{"formula": "InY3O6", "sg": "Ia-3", "xc": "HSE06", "V/N [A^3/atom]": 14.4}
{"formula": "NbSiSb", "sg": "P4/nmm", "xc": "r²SCAN", "V/N [A^3/atom]": 18.3}
{"formula": "Mo10Na6O33", "sg": "P-1", "xc": "r²SCAN", "V/N [A^3/atom]": 13.8, "experiment": "volume 13.54 Å³/atom (diffraction)"}
{"formula": "ordered In0.5Al0.5N", "sg": "Pmc2_1", "xc": "HSE06", "V/N [A^3/atom]": 12.7}
{"formula": "Sn2CdBeP4", "sg": "I-4", "xc": "r2SCAN+rVV10", "V/N [A^3/atom]": 22.3}
{"formula": "In2Ru", "sg": "Fddd", "xc": "r²SCAN", "V/N [A^3/atom]": 18.3}
{"formula": "Li7NbO6", "sg": "R3", "xc": "r2SCAN+rVV10", "V/N [A^3/atom]": 9.1}
{"formula": "PtZn7Ge8As12P4", "sg": "P1", "xc": "r²SCAN", "V/N [A^3/atom]": 21.8}
{"formula": "ReAl12Sr7O24Se2", "sg": "Cm", "xc": "r²SCAN", "V/N [A^3/atom]": 17.4}
{"formula": "Ge2Ta2O7", "sg": "Cmc2_1", "xc": "HSE06", "V/N [A^3/atom]": 13.3}
{"formula": "Ti4ZnCa23O32", "sg": "Cmmm", "xc": "r2SCANh", "V/N [A^3/atom]": 13.7}
{"formula": "GaY", "sg": "Cmcm", "xc": "r²SCAN", "V/N [A^3/atom]": 23.9, "experiment": "volume 23.79 Å³/atom (diffraction)"}
{"formula": "Ag2Cu7", "sg": "I4/mmm", "xc": "LDA", "V/N [A^3/atom]": 12.1}
{"formula": "WPt2", "sg": "Immm", "xc": "r²SCAN", "V/N [A^3/atom]": 15.2}
{"formula": "sphalerite-type CdSe", "xc": "r²SCAN", "V/N [A^3/atom]": 28.9, "experiment": "CdSe (P63mc): volume 28.05 Å³/atom (diffraction)"}
{"formula": "rocksalt ZrS", "sg": "Fm-3m", "xc": "r²SCAN", "V/N [A^3/atom]": 17.8, "experiment": "ZrS (P4/nmm): volume 19.88 Å³/atom (diffraction)"}
{"formula": "Th5Ge4Se", "sg": "Immm", "xc": "r2SCAN+rVV10", "V/N [A^3/atom]": 27.7}
{"formula": "CuSn2As3", "sg": "Imm2", "case": "no spin", "xc": "r2SCAN+rVV10", "V/N [A^3/atom]": 25.2}
{"formula": "Li2LaCu4", "sg": "I4/mmm", "xc": "r²SCAN", "V/N [A^3/atom]": 16.0}
{"formula": "CaSiF6", "sg": "Fm-3m", "xc": "r²SCAN", "V/N [A^3/atom]": 15.2}
{"formula": "NbNiSi", "sg": "Pnma", "xc": "r²SCAN", "V/N [A^3/atom]": 13.4}
{"formula": "TiIn8Si7O28", "sg": "Cm", "case": "nonmagnetic calculation", "xc": "B3LYP", "V/N [A^3/atom]": 12.5}
{"formula": "Sr2MgGe2O7", "sg": "P-421m", "xc": "HSE06", "V/N [A^3/atom]": 14.9}
{"formula": "Cu3VS4", "sg": "I-42m", "xc": "r2SCAN+rVV10", "V/N [A^3/atom]": 17.5, "experiment": "Cu3VS4 (P-43m): volume 19.59 Å³/atom (diffraction)"}